DFT results

HSEsol run on CdI2-type hafnium(IV) selenide finished: theoretical E_gap = 1.1 eV; vs lab value: band gap 1.1 eV
GGA-PBEsol run on RbAu2AsS4 (I222), (010) surface, 11.8 Å film finished: theoretical smallest direct gap = 1.346 eV
r2SCAN+D3(BJ)-ATM run on Ti₂Nb₅Mo (I4/mmm), (100) slab, 11.4 Å film finished: surface energy per unit area = 2.4 J/m²
r²SCAN run on Ca₃C₃Cl₂ (Cmcm), B_C defect (4-fold site), 8.33% B finished: a-axis lattice constant = 3.807 Å, b-axis length = 13.50 Å, c = 11.59 Å, average nearest-neighbor distance at the 2-coordinate dopant site = 1.435 Å, ΔV_atom/V_atom = 0.733 %
SevenNet-l3i5 (machine-learned potential) run on Fe₈Pt₇Sb (C2/m), far pair finished: E(pair) − E(isolated defects) = 0.587 eV
optPBE-vdW run on Zr₂Ru₃PdSi₃ (Amm2) finished: density of states within about 0.2 eV of the Fermi energy = 0.684 states/eV per atom
r²SCAN run on Cs₂LaAgI₆ (P3̄m1) finished: orientationally averaged effective hole mass (harmonic average) = 1.119 m_0
HSE run on V₁₄PdIr (Pm3̄m) finished: theoretical E_gap = 0.0 eV
EAM (force field) run on TiTa₈ (I4/mmm) (remark: without LO-TO splitting) finished: ω_max(Γ) = 221 cm^-1
GGA-PBEsol run on NiV₂O₆ (nickel(II) metavanadate) (Amm2), (010) slab, 8.0 Å film finished: theoretical E_gap = 0.0 eV
DFT-LDA run on MgY3Sc3Se8 (R-3m) finished: density of states within about 0.4 eV of the Fermi energy = 0.317 states/eV per atom
DFT-LDA run on Ga₇P₃As₃Sb (Cm), neutral Sb_As defect (site 3 of 3), 42-atom cell, from the pure elements (remark: doubtful: it includes the strain energy of another functional's geometry) finished: formation energy E_f = 0.6 eV
vdW-DF3-opt1 run on AuGa (P63/mmc) finished: theoretical E_gap = 0.0 eV; vs lab value: AuGa (B31): band gap 0 eV (a metal, no gap)
MS-B86bl run on Ta₂Mn (I4/mmm), (001) slab, 14.5 Å film finished: density of states within about 0.2 eV of the Fermi energy = 0.720 states/eV per atom
GGA-PBEsol run on Sc4CrCuC4 (Cm) (remark: doubtful: the average over energy may be far from the value at the Fermi level itself, and can even change the other way) finished: density of states within about 0.4 eV of the Fermi energy = 0.434 states/eV per atom
HSE run on In₂B₂As₃Sb (Cm), (010) slab, 3.7 Å film (remark: doubtful: it includes the strain energy of another functional's geometry) finished: surface energy per unit area = 0.3 J/m²
r²SCAN run on BaPt2Al2 (P4/nmm) finished: atomic volume = 21 A^3/atom
GGA-PBEsol run on HfNbTi₃C₅ (R3m), Ta_Ti defect (site 3 of 3), 1 in 12 finished: density of states within about 0.4 eV of the Fermi energy = 0.240 states/eV per atom
GGA-PBEsol run on Zr₆RuTe₂ (P6̄2m) finished: elastic constant C33 = 184.3 GPa, elastic constant C44 = 72.27 GPa, Poisson's ratio νH in the Hill approximation = 0.293, longitudinal sound velocity vl (polycrystalline) = 5.098 km/s, polycrystalline shear wave velocity = 2.758 km/s, θD from the mean sound velocity = 332.3 K
HISS run on V (Im-3m), (10-10) surface, 11.1 Å film finished: vacuum work function = 4.1 eV; vs lab value: V (bcc, Im-3m): work function 4.3 eV (photoelectric emission)
r²SCAN run on LaRh₂Cu₄ (I4/mmm), neutral V_La defect, 28-atom cell finished: average outward displacement of the defect's nearest neighbors = -0.096 Å, largest host-atom relaxation distance = 0.401 Å
HSEsol run on ScTiIr, (001) film, about 8 Å thick (on the ordered crystal's own axes), with Zr for the outermost Sc finished: vacuum work function = 3.3 eV
r2SCAN+rVV10 run on Ca₃SnGe₅P₆ (Cm) finished: density of states within about 0.4 eV of the Fermi energy = 0.098 states/eV per atom, CaGe₂P₂–CaSn₂P₂ mixing energy (R3̄m endmembers as reference) = 6.181 meV/atom
r2SCAN+D3(BJ) run on YSc₂GaC (P4/mmm) finished: density of states within about 0.4 eV of the Fermi energy = 0.263 states/eV per atom